Co2ScTi in P4/mmm
functional: DFT (r2SCAN)
volume: 14.4 Å³/atom

NiAs-type BaO in P63/mmc
functional: DFT (LDA)
shear modulus (Hill average): 33.66 GPa
Young's modulus (Hill average): 89.00 GPa
elastic constant C11: 124.5 GPa
elastic constant C12: 72.59 GPa
elastic constant C13: 44.16 GPa
experiment: BaO (Fm-3m): shear modulus 36 GPa (298 K)

AgBiCl6Cs2 double perovskite, under biaxial strain of -2.25% in the (001) plane
functional: vdW-DF-C09
volume: 29.9 Å³/atom
experiment: unstrained AgBiCl6Cs2 (Fm-3m): volume 31.43 Å³/atom (293 K, diffraction)

ClFH8N2 in F-43m
functional: hybrid DFT (HSE06)
lattice constant a: 7.267 Å
density: 1.567 g/cm³
mean distance to the nearest neighbour: 1.212 Å

Ag5Eu4Sr in P4/mmm
functional: DFT (r2SCAN)
formation energy: -0.29 eV/atom

Sr4In2Zn6Sn3Ge5 in Fmm2
functional: DFT (PBEsol)
volume: 22.6 Å³/atom

Sc4AuAg2Cd in R-3m, +3% uniaxial strain along [0001]
functional: DFT (r2SCAN)
theoretical band gap: 0.00 eV

BeMg5NiSe8 in Immm
functional: DFT (PBEsol)
volume: 20.0 Å³/atom

Co2Cr in Cmcm, +2% biaxial (001) strain at constant perpendicular cell length
functional: MEAM (force field)
energy relative to the unstrained cell: 11.54 meV/atom
mean in-plane stress, positive in tension: 7.955 GPa

CdS in R3m, under uniaxial strain of -3% in the [1-100] direction
functional: DFT (r2SCAN)
mean electron effective mass: 0.15 m_e
experiment: unstrained CdS (wurtzite, P63mc): electron mass 0.21 m_e (300 K)

Ru4TiW3 in I4/mmm
functional: HISS
bulk modulus: 323 GPa

Ag8Fe in I4/mmm
functional: PET-OMat-S (machine-learned potential)
remark: without LO-TO splitting
highest zone-center phonon frequency: 153 cm-1

GeSnS2Te2 in P-3m1
functional: vdW-DF2
formation energy: -0.13 eV/atom

CoHf5Os4 in P4/mmm, under biaxial strain of -3% in the (001) plane
functional: hybrid DFT (HSE06)
density of states within about 0.2 eV of the Fermi level: 0.194 states/eV per atom
largest spin moment on one atom: 1.678 μB

Ni2GeS4 in Fd-3m, -1.5% biaxial strain in the (001) plane
functional: vdW-DF3-opt1
density of states within about 0.4 eV of the Fermi level: 0.663 states/eV per atom
energy relative to the unstrained cell: 1.193 meV/atom
mean in-plane stress, positive in tension: -0.552 GPa

Ti2Pt2InSb in I-42d
functional: MACE-MPA-0 (machine-learned potential)
remark: without LO-TO splitting
highest zone-center phonon frequency: 229 cm-1

Ti2Mn2Pt2AlGe in P-4m2
functional: hybrid DFT (HSE06)
volume: 13.7 Å³/atom

Np2Te5 in P42/nmc, under uniaxial strain of +1.5% in the [110] direction
functional: optB86b-vdW
remark: doubtful: the k-mesh, or the interpolation on it, may be too coarse
largest spin moment on one atom: 3.532 μB

V4WC4P in R-3m
functional: mBEEF
formation energy: -0.34 eV/atom

Si2SnTi5 in I4/mcm
functional: MS1
density of states within about 0.4 eV of the Fermi level: 1.099 states/eV per atom

CoCuBi3 in P63mc
functional: vdW-DF-C09
formation energy: 0.30 eV/atom

ordered HgSe0.125Te0.875 in Pmm2
functional: MACE-MPA-0 (machine-learned potential)
volume: 36.3 Å³/atom

CaCl6Sn in P312
functional: DFT (r2SCAN)
volume: 26.4 Å³/atom

Ag5Zn2 in I4/mmm
functional: hybrid DFT (HSE06)
density of states within about 0.2 eV of the Fermi level: 0.223 states/eV per atom

C4Mo3Nb in Fmm2
functional: DFT (PBEsol)
formation energy: -0.22 eV/atom

OPt2Se in P4/mmm
functional: TPSS
density of states within about 0.2 eV of the Fermi level: 0.604 states/eV per atom
mean Fermi velocity: 7.234 10⁵ m/s

Lu3N9OSi5 in Pbcm
functional: SevenNet-0 (machine-learned potential)
lowest optical phonon at the zone centre (negative if imaginary): -29.50 cm⁻¹

Hf3ZrP4O2 in Amm2
functional: DFT (PBEsol)
density of states within about 0.2 eV of the Fermi level: 0.161 states/eV per atom

Cr2Hf3In3 in Immm, in the ferromagnetic phase
functional: vdW-DF-cx
density of states within about 0.4 eV of the Fermi level: 0.871 states/eV per atom
spin polarisation near the Fermi level: -18.48 %
largest spin moment on one atom: 1.970 μB

fct FePt, strained +4.5% in shear between [110] and [001]
functional: r2SCAN+SOC
density of states within about 0.2 eV of the Fermi level: 0.625 states/eV per atom
largest spin moment on one atom: 3.237 μB
largest orbital moment on one atom, in size: 0.065 μB
experiment: FePt (P4/mmm): ordered moment 2.8 μB (for Fe, by neutron diffraction, on a bulk sample)

GaNi2W in P4/mmm
functional: DFT (PBEsol)
elastic constant C13: 192.1 GPa
elastic constant C33: 256.1 GPa
elastic constant C44: 138.3 GPa
Poisson's ratio (Hill average): 0.325
longitudinal speed of sound in a polycrystal: 5.246 km/s
transverse speed of sound in a polycrystal: 2.669 km/s

Cd3SeTe3Zn in P3m1
functional: PBEsol+D3(BJ)
remark: doubtful: it includes the strain energy of another functional's geometry
formation energy: -0.30 eV/atom